Simulation summary

MgSi3 in P-6m2
functional: DFT (PBE)
volume: 17 Å3/atom

cubic perovskite ZrSrO3
functional: DFT (LDA)
formation energy per atom: -3.7 eV/atom
measured: ZrSrO3 (orthorhombic perovskite, Pnma): formation enthalpy = -1768 kJ/mol (powder, 298.15 K, emf third-law analysis combined with binary oxide data)